the Mg-Rh-Ag compound Mg3RhAg2 (space group P4/mmm, tetragonal) was studied in DFT (r2SCAN), where its volume per atom equals 16.9 A^3/atom.
Within DFT (r2SCAN), KBiTe2 (space group R3m) is found to have a lowest zone-center optical phonon frequency (negative if imaginary) of 58.34 cm⁻¹, a Tr(κL)/3 at 300 K of 1.253 W/m-K, a lattice thermal conductivity κ⊥ (normal to c) at 300 K of 1.394 W/m-K and a κl,avg (300 K, no isotope scattering) of 1.259 W/m-K.
Cu3VS3Se (space group R3m) (+1.5% uniaxial strain along [11-20]) was studied in DFT (PBEsol), where its volume per atom equals 19.4 A^3/atom.
Within MACE-MPA-0+D3(BJ) (machine-learned potential), K2Pt (space group Fm-3m) is found to have a volume per atom of 35.8 A^3/atom.
Within PET-OMat-S (machine-learned potential), LaBiO2Te (space group I4mm) is found to have a lowest zone-center optical phonon frequency (negative if imaginary) of 32.70 cm⁻¹.
Within DFT (PBEsol), the scandium aluminum nitride Sc2AlN3 (space group C2/m, monoclinic) (remark: doubtful: the gap is so narrow that the bands may be inverted) is found to have an average electron effective mass of 0.28 m₀.
Within DFT (PBEsol), the lutetium niobium oxide Lu6NbO12 (space group R-3, rhombohedral) is found to have an elastic modulus C33 of 295.4 GPa, an elastic modulus C44 of 67.42 GPa, a VRH Poisson's ratio of 0.316, a vL (polycrystal) of 5.344 km/s, an isotropic aggregate VS of 2.771 km/s and a θD from the mean sound velocity of 397.2 K.
AuSbAs (space group P3m1) was studied in DFT (r2SCAN) (remark: without LO-TO splitting), where its top zone-centre optical mode equals 131 cm⁻¹.
the Ca-Pt-Au-Al compound Ca2PtAu5Al4 (space group Cmmm, orthorhombic) was studied in r2SCAN+D3(BJ)-ATM, where its heat of formation equals -0.65 eV per atom.
Within SG4, Ca6 Ge2 O1 (space group Fm-3m, cubic) (remark: without LO-TO splitting) is found to have a top zone-centre optical mode of 350 cm⁻¹.
the iron tungsten fluoride FeWF6 (space group Fm-3m, cubic) was studied in sX-LDA, where its magnetic moment equals 0.25 μ_B/atom.
Ca3 O1 Si1 (space group Imma, orthorhombic) (uniaxial strain ε = -1.2% along [010]) was studied in r2SCAN+D4, where its strain energy equals 1.238 meV/atom and its longitudinal stress in uniaxial tension (+) or compression (−) equals -1.620 GPa.
As measured, Cs1 N1 O2 (cubic, Pm-3m) has a formation enthalpy of -369.4 kJ/mol (298 K). Cs1 N1 O2 (space group Imm2, orthorhombic) was studied in MACE-MPA-0 (machine-learned potential) (remark: doubtful: it relaxed to a cell whose proportions differ from the given one's by over 8%), where its heat of formation equals -1.12 eV per atom.
the yttrium indium selenide YInSe2 (space group R3m, rhombohedral) was studied in DFT (PBEsol), where its incompressibility equals 41 GPa.
When unstrained Si (4-layer polytype, P63/mmc) is measured, the band gap is 1.2 eV (optical transmission). hexagonal diamond Si (space group P63/mmc) (-1.5% biaxial strain in the (10-10) plane) was studied in GW (G0W0@r2SCAN), where its calculated band-gap energy equals 0.76 eV.
Within SCAN+rVV10, Mo3 S7 Sn1 Te1 (space group P3m1, trigonal) is found to have a volume per atom of 19.9 A^3/atom.